Computed values

| Formula | Space group | Method | Bulk modulus [GPa] | observed |
|---|---|---|---|---|
| gray antimony (Sb) | - | AM05 | 40 | bulk modulus 38.3 GPa (298 K) |
| rhombohedral bismuth telluride | - | r²SCAN+D3 | 29 | bulk modulus 28.1 GPa (powder, equation-of-state fit below 3.2 GPa) |
| cubic boron phosphide | - | revPBE | 157 | bulk modulus 172 GPa |
| Ti2AlN | P63/mmc | PBE+D3 | 169 | bulk modulus 169 GPa (MAX phase) |
| alpha-antimony(III) telluride | - | PBE, Reuss's bound, as under hydrostatic pressure | 11 | bulk modulus 44.8 GPa (single crystal) |
| LaB6 | Pm-3m | LDA | 190 | bulk modulus 163.2 GPa (single crystal, 300 K, derived from measured elastic constants, sound velocity) |
| wurtzite silver iodide | - | HSE06+D3 | 33 | bulk modulus 24 GPa (B4, 295 K) |
| dicalcium cuprate (Ca2CuO3) | Immm, no. 71 | r²SCANh | 128 | - |
| HgTe | F-43m | LDA | 47 | bulk modulus 43 GPa (zincblende) |
| orthorhombic cobalt monophosphide | - | r²SCAN | 206 | - |
| face-centered cubic palladium | - | rev-vdW-DF2 | 180 | bulk modulus 195 GPa (fcc, 0 K) |
| perovskite YTiO3 | Pnma, no. 62 | r²SCAN+rVV10 | 199 | bulk modulus 163 GPa (orthorhombic perovskite (GdFeO3 type), 295 K, synchrotron powder XRD in diamond-anvil cell) |
| NaSi3BO8 | P-1, no. 2 | RPBE | 64 | bulk modulus 69.8 GPa (triclinic feldspar, B ordered in T1o, single crystal, 300 K, high-pressure single-crystal X-ray diffraction) |
| α-Zr | P63/mmc | r²SCAN | 95 | bulk modulus 89 GPa |
| chalcopyrite CuGaS2 | I-42d | HSE | 79 | bulk modulus 97 GPa |
| PrRu4P12 | Im-3, no. 204 | BLYP | 135 | bulk modulus 207 GPa (give or take 12, at room temperature, by x-ray diffraction under pressure, on a powder) |
| zinc-blende CuCl | F-43m | RPBE | 38 | bulk modulus 39.3 GPa (sphalerite) |
| cubic perovskite thallium manganese chloride | Pm-3m, no. 221 | BLYP | 30 | - |
| half-Heusler HfCoSb | F-43m | r²SCAN | 155 | - |
| NaCl-type strontium oxide | - | revPBE | 78 | bulk modulus 88 GPa (ultrasonics) |
| nickel orthosilicate (Ni2SiO4) | Fd-3m, no. 227 | PET-OMat, Reuss's bound at 300 K, on a structure that the potential relaxed and DFT didn't | 190 | bulk modulus 223 GPa (γ (spinel), isothermal, Birch-Murnaghan fit with K' fixed at 4, static compression) |
| fcc platinum | - | r²SCAN | 271 | bulk modulus 273 GPa (300 K, Vinet fit, IXS) |
| rubidium titanyl phosphate (RbTiO(PO4)) | Pna21, no. 33 | BLYP | 73 | - |
| 2H-tin disulfide | P-3m1, no. 164 | vdW-DF3-opt2, under hydrostatic pressure | 27 | bulk modulus 29 GPa (berndtite, single crystal, isothermal, linear P-V fit to 5 GPa, static compression) |